Simulation summary

Hg2OTe (space group I-42d) by HSE06 (remark: without LO-TO splitting) => highest phonon wavenumber at q = 0 (without LO–TO splitting) 346 cm⁻¹
SrCu2Te2 (space group P-3m1) by HSE06 (remark: without LO-TO splitting) => highest phonon wavenumber at q = 0 (without LO–TO splitting) 142 cm⁻¹
Al2BaC2 (space group P-3m1, No. 164) by PET-OMAD-S (machine-learned potential) (remark: without LO-TO splitting) => highest phonon wavenumber at q = 0 (without LO–TO splitting) 514 cm⁻¹
NbNi2 (space group Immm) by SOGGA (remark: without LO-TO splitting) => highest phonon wavenumber at q = 0 (without LO–TO splitting) 249 cm⁻¹
CaZrO3 (space group R-3c), on the lattice of SrZrO3 by r2SCAN (remark: without LO-TO splitting) => highest phonon wavenumber at q = 0 (without LO–TO splitting) 736 cm⁻¹
Ga5PAs4 (space group I-4) by PET-OMAD-S (machine-learned potential) (remark: without LO-TO splitting) => highest phonon wavenumber at q = 0 (without LO–TO splitting) 344 cm⁻¹
InSb, -2% [110] uniaxial strain by r2SCAN (remark: without LO-TO splitting) => highest phonon wavenumber at q = 0 (without LO–TO splitting) 177 cm⁻¹ [experimental value: unstrained InSb (zinc blende, F-43m): highest zone-centre phonon = 180 cm⁻¹ (Raman spectroscopy)]
CdTe by PET-OMat-S (machine-learned potential) (remark: without LO-TO splitting) => highest phonon wavenumber at q = 0 (without LO–TO splitting) 129 cm⁻¹ [experimental value: highest zone-centre phonon = 141 cm⁻¹ (Raman scattering)]